Calculated properties

compound, space group, case, functional, volume [Å³ per atom], experiment
BaSrTi2O6, Cm, -, DFT (PBEsol), 12, -
IrO2, P42/mnm, -3% biaxial strain in the (001) plane, PET-OMAD-S (machine-learned potential), 10, unstrained IrO2 (P42/mnm): volume 10.68 Å³/atom (diffraction)
Sn2HfTiO6, I4mm, at 4 GPa, PET-OMat-S (machine-learned potential), 13, -
Bi2Y2Se3Te3, Cm, -, r2SCAN+D3(BJ), 31, -
NbAlMg2O6, R3, "ordered, space group R3, 54% unlike pairs", DFT (PBE), 10, -
PbSnSeTe, P4/mmm, at 4 GPa, DFT-LDA, 27, -
diopside (calcium magnesium disilicate), C2/c, -, PET-OMat-S (machine-learned potential), 11, "volume 10.96 Å³/atom (297 K, diffraction)"
bcc indium metal, -, -, PW91, 28, In (I4/mmm): volume 25.49 Å³/atom (diffraction)
GaScO3, R3c, -, DFT (PBEsol), 11, -
palmierite-type Nb2Ba3O8, -, -, SevenNet-l3i5 (machine-learned potential), 18, volume 17.29 Å³/atom (diffraction)
elemental silver, R-3m, -, r2SCAN meta-GGA, 17, Ag (Fm-3m): volume 16.87 Å³/atom (diffraction)
Pb4SSe3, Pm, at a pressure of 6 GPa, rev-vdW-DF2, 25, -
ScNO4, I4_1/amd, -, DFT-LDA, 9, -
Pt4Pd, R-3m, -, DFT (PBE), 16, -
YSbTe4, P-6m2, at a pressure of 3 GPa, DFT (PBE), 31, -
PbHfBa2O6, P4/mmm, +4.5% axial strain in the [100] direction, DFT (PBE), 16, -
W5GeSi9, Fmm2, -1.6% axial strain in the [010] direction, DFT (PBE), 14, -
InAgSSe, I2_12_12_1, -, MACE-MPA-0 (machine-learned potential), 27, -
MnZnS2, Cm, +1.5% biaxial strain in the (010) plane, DFT (PBEsol), 20, -
AlCu2Ag2, R3m, (0001)-plane biaxial strain: +1.6%, EAM (force field), 15, -
lithium bismuthate, R-3, -, MACE-MPA-0 (machine-learned potential), 13, -
Cd5S4Se, Imm2, +1.2% axial strain in the [001] direction, PET-MAD-S 1.6 (machine-learned potential), 26, -
SnSrS2, P2_1/c, -, DFT-LDA, 25, -
VGe2Sb, R3m, (0001)-plane biaxial strain: +2.4%, DFT (PBEsol), 20, -
YLa, R3m, -, r2SCAN meta-GGA, 35, -
La5Sn3, P63/mcm, -, revPBE, 36, -
Nb2ZrHf2N5, I4mm, (100)-plane biaxial strain: +1.6%, DFT (PBE), 12, -
SnPbBa2O6, P4/mmm, -, PW91, 16, -
SnPb3S4, P4/mmm, (110)-plane biaxial strain: +0.8%, DFT-LDA, 24, -
Sn4Cu2AuCo, P3m1, -, revTPSS, 18, -
Sn2SrBaSe6, Imm2, -, r2SCAN meta-GGA, 29, -
MgZnSe2, Cm, +1.2% uniaxial strain along [001], PET-OMat-S (machine-learned potential), 25, -